compound	space group	system	theory	remark	result	experimental value
GaAlNP	P3m1	+1.2% uniaxial strain along [11-20]	DFT-LDA	without LO-TO splitting	maximum zone-center phonon frequency (no LO-TO splitting) 670 cm⁻¹	-
rocksalt AgCl	Fm-3m	lattice fixed to that of NaCl	GGA-PBE	-	computed Eg^dir 2.768 eV	unstrained AgCl (Fm-3m): smallest direct gap = 5.1 eV (roughly, at an unstated temperature, from the absorption edge)